crystal & space group & system & method & remark & result & observed \\
\hline
Mg4MnO5 (magnesium manganese oxide) & R-3m & +1.6% axial strain in the [0001] direction & PBE & - & net magnetic moment 0.50 μB/atom & - \\
Pd-Ni-Cu-Ga compound PdNiCu4Ga4 & P4mm & - & PBEsol & - & formation energy -0.16 eV/atom & - \\
Al4P3As & R3m & +3% [0001]/[11-20] shear strain & PET-MAD-S 1.6 (machine-learned potential) & - & energy relative to the unstrained cell 2.282 meV/atom; shear stress 1.181 GPa & - \\
Ca2AlTaO6 (calcium aluminum tantalum oxide) & I4/m & under 4 GPa pressure & LDA & - & volume 10.6 Å³/atom & - \\
Al4Sb3Bi & Cm & - & PBEsol & - & volume 29.9 Å³/atom & - \\
Li2TaNbO6 (lithium tantalum niobium oxide) & Fm-3m & - & HSE06@PBE & - & calculated smallest direct gap 3.829 eV & - \\
zirconium tetraiodide & P-43m & - & HSE06 & - & calculated band gap 3.42 eV & - \\
ScInSe3 (scandium indium selenide) & I-4m2 & +3% (001) biaxial strain & PBEsol & - & volume 27.0 Å³/atom & - \\
TaMnPtAl & F-43m & - & SevenNet-0 (machine-learned potential) & - & bulk modulus 187 GPa & - \\
Ga4InP3As2 & Cm & - & PET-OMAD-S (machine-learned potential) & - & bulk modulus 69 GPa & - \\
Sr2ScSbO6 & I4/m & - & PBE & - & volume 13.4 Å³/atom & - \\
Bi2SbS3 & P-3m1 & under 1 GPa pressure & LDA & - & volume 22.7 Å³/atom & - \\
PbTiO3 & Amm2 & - & HSE06 & - & calculated band gap 3.35 eV & - \\
TiSiC2 & P3m1 & at 6 GPa & PBE & - & calculated smallest direct gap 1.366 eV & - \\
cubic perovskite barium titanate & - & +3.38% [001]/[110] shear strain & PBE+U & - & calculated band gap 1.97 eV & unstrained BaTiO3 (Pm-3m): band gap = 3.41 eV (thermal gap from high-temperature equilibrium conductivity (above 600 C), conductivity minimum vs PO2) \\
In5Bi3 & I4/mcm & - & PBE & - & volume 29.6 Å³/atom & - \\
Fe-Pt-Pd-Ni compound FePtPd2Ni4 & P4mm & - & PET-OMat-S (machine-learned potential) & - & lowest optical phonon at the zone centre (negative if imaginary) 103.2 cm⁻¹ & - \\
Mo3S4Se2 & - & sheet & GFN1-xTB (tight binding) & - & calculated band gap 1.25 eV & - \\
ScBiFe2O6 & R3 & - & PBE & - & volume 11.9 Å³/atom & - \\
Cd2Zn2S3Se & R3m & - & Stillinger-Weber (force field) & - & bulk modulus 75 GPa & - \\
GaAlO3 (gallium aluminum oxide) & R3m & (11-20) in-plane biaxial strain of +1.6%, no out-of-plane cell relaxation & MACE-MPA-0 (machine-learned potential) & - & energy relative to the unstrained cell 6.684 meV/atom; mean in-plane stress, positive in tension 6.555 GPa & - \\
Mo2S3Te & - & sheet & PBE & doubtful & ionization energy 5.00 eV & - \\
ZrPtGe (zirconium platinum germanide) & F-43m & - & PBE & - & volume 20.0 Å³/atom & ZrPtGe (Pnma): volume = 16.91 Å³/atom (295 K, diffraction) \\
PbSiCSn & P3m1 & - & rev-vdW-DF2 & - & lattice constant a 3.353 Å; lattice constant c 26.49 Å; density 7.069 g/cm³; mean distance to the nearest neighbour 2.339 Å; shortest distance from Sn to its first shell of neighbours 2.138 Å; longest distance from Sn to its first shell of neighbours 3.640 Å & - \\
HgZnS2 (mercury zinc sulfide) & P3m1 & - & LDA & - & lowest optical phonon at the zone centre (negative if imaginary) 38.12 cm⁻¹ & - \\
Sn3S2Se & Immm & - & PET-OMAD-S (machine-learned potential) & - & volume 24.5 Å³/atom & - \\
tantalum phosphide & I41md & - & PET-OMat-S (machine-learned potential) & - & shear modulus (Hill average) 116.5 GPa; Young's modulus (Hill average) 294.4 GPa; elastic constant C11 345.2 GPa; elastic constant C12 164.8 GPa; elastic constant C13 138.9 GPa; elastic constant C33 299.2 GPa & - \\
InAl3O6 & R32 & -2% biaxial strain in the (0001) plane & PBEsol & - & lattice constant a 4.860 Å; lattice constant c 27.13 Å; density 5.237 g/cm³; mean distance to the nearest neighbour 1.873 Å; shortest distance from In to its first shell of neighbours 2.060 Å; longest distance from In to its first shell of neighbours 2.218 Å & - \\
BaSrHf2O6 (barium strontium hafnium oxide) & Fm-3m & - & PBE & - & mean electron effective mass 0.48 m_e & - \\
W-Mo compound W3Mo2 & Fmmm & (100) in-plane biaxial strain of -3.6%, no out-of-plane cell relaxation & LDA & - & density of states within about 0.2 eV of the Fermi level 0.509 states/eV per atom & - \\
elpasolite (dipotassium sodium hexafluoroaluminate) & - & +1% (110) biaxial strain & PBEsol & - & volume 13.6 Å³/atom & unstrained K2NaAlF6 (Fm-3m): volume = 13.36 Å³/atom (diffraction) \\
Co3NiSi8 & Pm-3m & +2% uniaxial strain along [110] & PET-OMat-S (machine-learned potential) & - & energy relative to the unstrained cell 2.700 meV/atom; uniaxial stress, positive in tension 3.401 GPa & - \\